GW (G0W0@PBE) gives tausonite (STO) ([110] axis strained uniaxially by +2%) a calculated lowest direct bandgap of 3.522 eV. When unstrained SrTiO3 (Pm-3m) is measured, the smallest direct gap is 3.85 eV (spectroscopic ellipsometry at room temperature).
LDA gives Cd₃Zn₃STe₅ (Cm) a direction-averaged hole mass mh (harmonic mean) of 0.191 mₑ.
PET-OMat-S (machine-learned potential) gives TiNb₂CN₂ (I4mm) a volume of 11 Å^3/atom.
PBE predicts that InGaAs2 (P3m1) has a formation energy per atom of -0.3 eV per atom.